| formula | symmetry | case | functional | remark | calculated band gap [eV] | lab value |
|---|---|---|---|---|---|---|
| zircon-type O₄SiZr | - | geometry: r2SCAN | DD-r2SCANH with spin-orbit coupling | - | 7.71 | band gap = 6.5 eV (body-centred tetragonal, approximate experimental value) |
| pyrite-type RhSe2 | Pa-3 | on the r2SCAN structure | r2SCAN+DMFT at 600 K with a fixed double counting, paramagnetic | - | 0.00 | RhSe2 (phase not stated): optical gap = 0.6 eV (300 K, direct) |
| GeLi₂Zn | F4̄3m | - | r2SCAN0 | - | 1.12 | - |
| tetragonal CsPb2Br5 | I4/mcm | - | BEEF-vdW | - | 3.10 | optical gap = 3.54 eV (tetragonal layered, powder, solid-state electronic absorption) |
| cubic perovskite F₃KMg | - | - | AM05 | - | 7.14 | - |
| gamma-N₄Sn₃ | - | geometry: r2SCAN | G₀W₀@HSE06 | - | 1.88 | band gap = 1.6 eV (powder, soft X-ray absorption and emission spectroscopy) |
| Ba₂BiInS₅ | Cmc2₁ | - | optB86b-vdW | - | 1.40 | band gap = 1.55 eV (UV-vis-NIR optical absorption) |
| wolframite NiO₄W | - | lattice parameters and atomic positions from r2SCAN+U | G₀W₀@r2SCAN+U with spin-orbit coupling | - | 4.12 | band gap = 2.97 eV (wolframite) |
| stibnite S₃Sb₂ | - | - | revPBE | it relaxed far from the starting structure | 1.36 | band gap = 1.62 eV |
| Ba₂O₇Si₂Zn | C2/c | - | BLYP | - | 3.98 | - |
| orthorhombic As₂BaZn₂ | - | geometry: r2SCAN | hybrid DFT (HSE06) | - | 0.79 | As2BaZn2 (tetragonal ThCr2Si2-type (beta), I4/mmm): band gap = 0.23 eV (ceramic, four-probe dc conductivity) |
| spinel Co₂O₄Zn | - | lattice parameters and atomic positions from r2SCAN+U | CAM-B3LYP | - | 7.32 | Co2O4Zn (Fd-3m): band gap = 1.3 eV (film, x-ray photoemission and absorption with optical spectroscopy) |
| BaFe₁₂O₁₉ | P6₃/mmc | lattice parameters and atomic positions from r2SCAN+U | HISS | - | 3.56 | - |
| Br₉Rb₃Sb₂ | P3̄m1 | - | r2SCAN+D4 | - | 2.05 | optical gap = 2.48 eV (at an unstated temperature) |
| AgTe₂Tl | I4̄m2 | - | BLYP | - | 0.00 | AgTe2Tl (phase not stated): band gap = 0.6 eV |
| tetragonal InTe₂Tl | I4/mcm | cell and ions relaxed in r2SCAN+rVV10 | evGW0 | - | 1.26 | band gap = 0.86 eV (indirect) |
| I₃PbTl | Cmcm | - | PBE0 | - | 3.49 | band gap = 2.3 eV (indirect) |
| spinel Ge₃N₄ | - | - | DFT (LDA) | - | 2.15 | - |
| Ba3InS4Cl | I4/mcm | on the r2SCAN+rVV10 structure | HISS | - | 4.31 | - |
| tetragonal SeTl | I4/mcm | - | HSE06+D3 | - | 0.32 | band gap = 0.74 eV (298 K) |
| AlGdO₃ perovskite | Pnma | - | B3LYP | - | 7.24 | optical gap = 7.08 eV (host exciton energy) |
| B₄O₇Pb | Pmn2₁ | - | DFT (LDA) | - | 4.17 | - |
| wurtz-kesterite Li₂Se₄SnZn | - | geometry: r2SCAN | QSGW with the vertex | - | 3.30 | band gap = 2.0 eV (powder, diffuse reflectance) |
| CuIn₃K₂Se₆ | C2/c | - | B3LYP | - | 1.95 | - |